First-principles data

## TiSe2Cl2 (P-1)
PBEsol+DMFT results
calculated band gap Eg: 0.77 eV

## ordered Sc0.5In0.5N (P3m1)
PET-OMat-S (machine-learned potential) results
formation energy per atom: -0.83 eV per atom

## MgCdSe2 (P4/mmm)
PET-OMat-S (machine-learned potential) results
formation energy per atom: -0.84 eV per atom

## LaGaAl3 (I4mm)
DFT-r2SCAN results
mean density of states in a window of roughly ±0.2 eV centred on EF: 0.479 states/eV per atom
Drude plasma energy ħω_p averaged over directions: 5.110 eV
intraband plasma energy for polarisation parallel to the basal plane: 4.763 eV
Drude ħω_p (c-axis component): 5.740 eV
bulk resistivity × MFP, directional mean: 13.48 10⁻¹⁶ Ω m²
basal-plane ρλ: 15.77 10⁻¹⁶ Ω m²

## Zr6CuIn (Pm-3)
HSE12 results
bulk modulus K: 94 GPa

## TiNb2Mo3 (Cmm2)
MACE-MPA-0 (machine-learned potential) results
bulk modulus K: 207 GPa

## VTe2 (P-6m2)
PBEsol+DMFT results
highest long-lived on-site d-electron moment in the paramagnetic (PM) phase: 0.799 μB
largest instantaneous d-electron local moment: 2.011 μB
mass enhancement m*/m: 1.824

## MgCu4Te2Se3 (P1)
DFT-PBEsol results
volume per atom: 22.7 Å^3/atom

## NaGaAs (C2/m), under an applied pressure of 6 GPa
rSCAN results
calculated minimum direct band gap: 1.131 eV

## Nb10FeRe (I4/mmm)
MACE-MPA-0 (machine-learned potential) results
VRH shear modulus G: 37.31 GPa
modulus of elasticity (Hill average): 105.5 GPa
second-order elastic constant C11: 254.7 GPa
second-order elastic constant C12: 212.1 GPa
second-order elastic constant C13: 144.0 GPa
second-order elastic constant C33: 316.1 GPa

## ordered MoS1.75Se0.25 (Cm)
PET-MAD-S 1.6+D3(BJ) (machine-learned potential) results
remark: without LO-TO splitting
maximum zone-center phonon frequency (no LO-TO splitting): 439 cm⁻¹

## Ti4C3 (Cmmm)
r2SCAN+SOC results
formation energy per atom: -0.96 eV per atom

## magnesium metasilicate (MgSiO3) (R3c)
DFT-PBEsol results
remark: without LO-TO splitting
maximum zone-center phonon frequency (no LO-TO splitting): 832 cm⁻¹
lab value: MgSiO3 (R-3): highest zone-centre phonon 802 cm⁻¹ (powder, 293 K, Raman spectroscopy)

## PdCu4In (F-43m)
DFT-PBEsol results
bulk modulus K: 152 GPa

## Zr2AlB6 (R-3m)
LAK results
mean density of states in a window of roughly ±0.4 eV centred on EF: 0.152 states/eV per atom
enthalpy of mixing ΔH_mix from the P6/mmm end members ZrB2 and AlB2: 63.85 meV atom⁻¹

## rock-salt titanium carbide (Fm-3m), +1.5% strain along [001], no Poisson relaxation
PET-MAD-S 1.6 (machine-learned potential) results
strain energy Es: 3.337 meV atom⁻¹
uniaxial normal stress (compression negative): 6.857 GPa